Computed values

compound & symmetry & case & functional & result & experiment \\
\hline
ordered Zr0.25Hf0.75Si & Pm & - & PBE & lattice constant a 5.270 Å; lattice constant b 3.799 Å; lattice constant c 6.937 Å; density 8.836 g/cm³; mean distance to the nearest neighbour 2.599 Å; β of the conventional cell 90.07 ° & - \\
PtNiGeSi & Pmn21 & -1.5% uniaxial deformation along [010] & PBEsol & density of states within about 0.2 eV of the Fermi level 0.292 states/eV per atom; energy relative to the unstrained cell 1.079 meV/atom; uniaxial stress, positive in tension -1.667 GPa & - \\
β-PbF2 & - & - & r2SCAN & volume 17.3 Å³ per atom & volume 18.02 Å³/atom (diffraction) \\
half-Heusler TiCoSb & - & -2.4% uniaxial deformation along [110] & PBE0 & computed band gap 2.04 eV & - \\
NbMoCN & P3m1 & +0.5% uniaxial strain along [0001] & PBEsol & volume 10.3 Å³ per atom & - \\
CaPbO3 & I4/mcm & - & PBEsol & volume 14.0 Å³ per atom & - \\
Li2LaAl & Fm-3m & - & PBE & Poisson's ratio (Hill average) 0.242; longitudinal speed of sound in a polycrystal 4.597 km/s; transverse speed of sound in a polycrystal 2.681 km/s; elastic Debye temperature 319.5 K & - \\
TiNiGe2Si2 & C2 & under 10 GPa & r2SCAN & volume 13.3 Å³ per atom & - \\